DFT results

1. Hf2NCl2 (R-3m): r2SCAN+rVV10 volume 16.8 Å^3/atom
2. CsLiBr2 (P4/nmm): r²SCAN volume 33.4 Å^3/atom
3. AlTiTaO6 (P312): r²SCAN volume 10.0 Å^3/atom
4. Li2SO4·H2O (P1): PBEsol volume 10.2 Å^3/atom; vs observed: Li2H2SO5 (P21): volume 10.33 Å³/atom (diffraction)
5. Ba(OH)F (Imm2): r2SCAN+rVV10 volume 15.9 Å^3/atom
6. TlAlSe2 (I4/mcm): HSE06+D3 volume 24.7 Å^3/atom
7. LiSc2Ga (Fm-3m): r²SCAN volume 19.1 Å^3/atom
8. ordered Ti2Ga0.5Al0.5N (P-6m2): r²SCAN volume 13.0 Å^3/atom
9. tin ditelluride (I4/mcm): r2SCAN+rVV10 volume 31.4 Å^3/atom
10. PrO(NO3) (Pcca): r2SCAN+rVV10 volume 12.4 Å^3/atom
11. La2O2S (Amm2): r²SCAN volume 21.2 Å^3/atom; vs observed: La2O2S (P-3m1): volume 19.70 Å³/atom (diffraction)
12. Mg4H7F (Cm): HSE06 volume 15.8 Å^3/atom